1. galena (lead sulphide) in Fm-3m, no. 225, (110) facet, 8.5 Å film: HSE06 hybrid DFT calculated band gap 2.1 eV [measured: bulk PbS (Fm-3m): band gap = 0.41 eV (direct)]
2. tetragonal NbTiN2 in I4_1/amd, no. 141, (001) facet, 8.6 Å film: DFT (PBE) calculated band gap 0.0 eV
3. beta-GaInO3, (100) facet, 19.1 Å film: PBE0@PBE calculated band gap 4.1 eV [measured: bulk GaInO3 (β-Ga2O3 type, C2/m): band gap = 3.3 eV (approximate)]
4. MoP in P63/mmc, (10-10) surface, 5.5 Å film: DFT-LDA calculated band gap 0.0 eV [measured: bulk MoP (P-6m2): band gap = 0 eV (a metal, no gap)]
5. B1 indium(III) phosphide, (001) facet, 11.1 Å film: DFT (PBEsol) calculated band gap 0.0 eV [measured: InP (phase not stated): band gap = 1.35 eV (p-type layer)]
6. 2H-silicon carbide, (11-20) facet, 6.2 Å film, hydrogen-capped: PBE+D3(BJ) calculated band gap 3.5 eV [measured: bulk SiC (2H, P63mc): band gap = 3.2 eV]
7. hexagonal Y2Ca2CAs2 in P-6m2, no. 187: DFT (PBEsol) calculated band gap 0.0 eV
8. monoclinic BiSb3Te6 in Pm, no. 6, nanosheet, 2 layers: PBE+D3(BJ) calculated band gap 0.4 eV [measured: bulk BiSb3Te6 (alloy, R-3m): band gap = 0.17 eV (FTIR absorption edge)]
9. MgC2 in I4/mmm: HSE06@PBE calculated band gap 2.8 eV
10. NbTa2Ge4Si2, film with its surfaces parallel to the (001) planes, about 13 Å thick (on the ordered crystal's own axes), with Ti for the outermost Ge: DFT (PBEsol) calculated band gap 0.0 eV
11. cubic Rh2LiAs in Fm-3m, no. 225, (110) facet, 4.1 Å film: DFT-LDA calculated band gap 0.0 eV
12. orthorhombic osmium diantimonide (OsSb2) in Pnnm, no. 58, (100) facet, 14.9 Å film: r2SCAN meta-GGA calculated band gap 0.0 eV [measured: bulk OsSb2 (Pnnm): band gap = 0.2 eV]
13. hexagonal NbSSe in P6_3mc, no. 186: PBE+rVV10L calculated band gap 0.0 eV
14. monoclinic ordered NaCl0.6I0.4 in C2/m, no. 12, (100) facet, 18.4 Å film: HSE06@PBE calculated band gap 4.5 eV
15. PtTiSe2Te2, nanosheet: HSE06 hybrid DFT calculated band gap 0.7 eV
16. tetragonal copper tungsten sulfide (Cu2WS4) in P-42m, no. 111, nanosheet, 2 layers: HSE06 hybrid DFT calculated band gap 2.4 eV [measured: Cu2WS4 (I-42m): optical gap = 2.1 eV (roughly, at an unstated temperature, by diffuse reflectance, on a powder)]
17. zinc-blende Si0.5Ge0.5: PW91 calculated band gap 0.6 eV [measured: Si0.5Ge0.5 (alloy, amorphous): optical gap = 1.45 eV (film, hydrogenated a-Si,Ge:H, about 50 at.% Ge, glow discharge, Tauc plot)]
18. rhombohedral AlGaO3 in R-3, no. 148: HSE06@PBE calculated band gap 5.5 eV [measured: AlGaO3 (alloy, R-3c): band gap = 6.45 eV (film, XPS energy-loss onset)]
19. hexagonal boron nitride (BN) in P-6m2, no. 187, nanosheet, 4 layers: PBE0@PBE calculated band gap 6.4 eV [measured: BN (P-6m2): optical gap = 5.83 eV (film, 1 layer, UV-vis absorption)]
20. tetragonal SnHfSr2O6 in I4/m, no. 87: DFT (PBEsol) calculated band gap 4.1 eV
21. triclinic GaAl2In3P5As in P1, no. 1: WC calculated band gap 0.8 eV
22. orthorhombic GaInCdS4 in Ama2, no. 40: DFT-LDA calculated band gap 1.1 eV [measured: GaInCdS4 (phase not stated): band gap = 2.58 eV (single crystal, 20 K, indirect, optical absorption edge)]
23. rhombohedral ordered In0.2Ga0.8As0.8Sb0.2 in R3m, no. 160, (11-20) facet, 4.1 Å film: HSEsol calculated band gap 2.1 eV
24. tetragonal ordered CsCl0.5Br0.5 in P4/mmm, no. 123: PBE+D3 calculated band gap 4.4 eV